Computed values

Ti₈C₃N₂ (C2/m) was studied in r2SCAN, where its atomic volume equals 12.0 Å³/atom.
Sr4MgIn3 (Im-3m) was studied in r2SCAN, where its atomic volume equals 33.9 Å³/atom.
Ba₃Si₂B₆O₁₆ (P1̄) was studied in r2SCAN+rVV10, where its atomic volume equals 11.3 Å³/atom. As measured, it has a volume of 11.49 Å³/atom (298 K, diffraction).
Within r2SCAN, NaZn2GaSe4 (I-42m) is found to have an atomic volume of 24.6 Å³/atom.
Within r2SCAN+rVV10, RaY₂O₂ (I4/mmm) is found to have an atomic volume of 29.3 Å³/atom.
Ag2MgMnO4 (P2/m) was studied in r2SCAN, where its atomic volume equals 11.8 Å³/atom.
Within r2SCAN, orthorhombic perovskite LaVO₃ is found to have an atomic volume of 12.0 Å³/atom. Experimentally, it has a volume of 12.08 Å³/atom (diffraction).
antiperovskite La3InN (Pm-3m) was studied in r2SCAN+rVV10, where its atomic volume equals 26.8 Å³/atom. As measured, La3InN (Pm-3m) has a volume of 26.96 Å³/atom (diffraction).
Within r2SCAN+rVV10, RbAg3Te2 (P-1) is found to have an atomic volume of 28.1 Å³/atom. Experimentally, RbAg3Te2 (C2/m) has a volume of 28.47 Å³/atom (diffraction).
TlPbPS₄ (Pnma) was studied in r2SCAN+rVV10, where its atomic volume equals 25.0 Å³/atom. In the lab, it shows a volume of 25.05 Å³/atom (293 K, diffraction).
V₃Mo (Fm3̄m) was studied in r2SCAN, where its atomic volume equals 13.9 Å³/atom.
Within r2SCAN+rVV10, Li₂HgPb (F4̄3m) is found to have an atomic volume of 20.4 Å³/atom.
Within r2SCAN+U, CaLaCrVO₆ (Pc) is found to have an atomic volume of 11.3 Å³/atom.
Ca₃Mg₂In (P3̄m1) was studied in r2SCAN, where its atomic volume equals 29.7 Å³/atom.
Within r2SCAN, BaZr₄(AsO₄)₆ (R3̄) is found to have an atomic volume of 16.3 Å³/atom.
Within r2SCAN, Ca₃CoN₃ (P6₃/m) is found to have an atomic volume of 15.8 Å³/atom.
Within r2SCAN+rVV10, PbBi₆O₁₂ (R3̄) is found to have an atomic volume of 15.3 Å³/atom.
Ba2TeI2 (P-3m1) was studied in r2SCAN+rVV10, where its atomic volume equals 47.3 Å³/atom.
Within r2SCAN, Dy₂Fe₁₅Co₂C (C2/m) is found to have an atomic volume of 13.2 Å³/atom.
Pr₂O₂S (P3̄m1) was studied in r2SCAN, where its atomic volume equals 19.2 Å³/atom.
K₂CdGeS₄ (I4̄2m) was studied in r2SCAN, where its atomic volume equals 24.7 Å³/atom.
Within r2SCAN+rVV10, NaInTe₂ (Ibam) (spin-paired calculation) is found to have an atomic volume of 30.9 Å³/atom. As measured, NaInTe2 (I4/mcm) has a volume of 31.53 Å³/atom (diffraction).
Within r2SCAN, CsRuSe₂ (C2/c) (spin-paired calculation) is found to have an atomic volume of 31.9 Å³/atom.
MnSi2 (P4/mmm) was studied in r2SCAN, where its atomic volume equals 12.8 Å³/atom.